Calculations on KRh2SiP (Pnma, #62) with r2SCAN+rVV10 yield a formation enthalpy of -0.71 eV atom⁻¹.
With r2SCAN+rVV10, we obtain for Sc2CF2 (R-3m) an interlayer slip barrier per unit area of 10.07 meV/Å² and an interlayer slip barrier (harder-to-shear interface if there are two) of 10.07 meV/Å².
With r2SCAN, we obtain for clinopyroxene manganese metagermanate a formation enthalpy of -1.89 eV atom⁻¹.
With r2SCAN, we obtain for Re4BC (P-6m2, #187) a shear modulus μ of 248 GPa and an E-modulus of 616 GPa.
Calculations on ErSCl (Pmmn, #59) with PBE (remark: 4f levels left out) yield a calculated direct gap Eg^dir of 2.99 eV.
With r2SCAN, we obtain for SrRh3Ge2 (Imma, #74) a formation enthalpy of -0.76 eV atom⁻¹.
Calculations on LiPrPb6 (Fm-3m, #225) (element: Li) with PBEsol, harmonic yield a lowest Γ-point optical phonon frequency (PBEsol, negative if imaginary) of 30 1/cm, a highest Γ-point phonon frequency without LO-TO splitting (PBEsol) of 138 1/cm, a lowest phonon frequency at cell-doubling q-points (PBEsol, negative if imaginary) of 25 1/cm, a most negative imaginary-mode wavenumber calculated with the PBEsol functional (0 if none) of 0 1/cm, a highest phonon frequency calculated with PBEsol of 138 1/cm and a centroid of the PBEsol phonon density of states of 71 1/cm.
Calculations on Cs2TiS4 (Cmcm, #63) with HSE06 yield a calculated direct gap Eg^dir of 1.77 eV.
Calculations on ThTe2I2 (C2/m, #12) with r2SCAN+D4 yield a volume per atom of 41.0 Å^3/atom. When it is measured, the volume is 39.44 Å³/atom (diffraction).
With r2SCAN, we obtain for TiMnSb4 (I422) an energy difference ΔE = E(AFM) − E(FM) with both states in the same structure of 100.0 meV per magnetic atom, a Δ(E_AFM − EFM) per +1% volumetric strain of 0.98 meV per magnetic atom, a relative volume difference between parallel and antiparallel spin alignments (parallel minus antiparallel) of 0.16 % and a ratio of local moment magnitudes in the ferromagnetic state to those in the antiferromagnetic state of 1.00.
With HSE06 with spin-orbit coupling, we obtain for Zn3Al2Te6 (R3, #146) a HSE06 band gap including spin-orbit coupling of 2.26 eV, a VB-edge spin splitting Δv from HSE06 of 8 meV, a HSE06 spin splitting at the conduction band minimum of 18 meV, a valence-band-edge valley splitting calculated with HSE06 of 0.000 meV and a difference between the minimum direct gap and the fundamental gap (HSE06+SOC) of 0.08 eV.
Calculations on Ag2SnBr6 (R-3, #148) with r2SCAN+rVV10 yield a volume per atom of 28.3 Å^3/atom.
With r2SCAN, we obtain for Li4VO4F (P21, #4) a formation enthalpy of -2.67 eV atom⁻¹.
With HSE06, we obtain for BaSrSn (Pnma, #62) a calculated direct gap Eg^dir of 0.46 eV.
With HSE06, we obtain for CuAuI2 (C2/m, #12) a calculated direct gap Eg^dir of 2.55 eV.
With a learned potential, at 300 K with vibrations, on a structure that the potential relaxed and DFT didn't, we obtain for Co17VO24 (P-3m1) a finite-temperature volume V at 300 K (MLIP, vibrations included) of 9.47 Å^3/atom.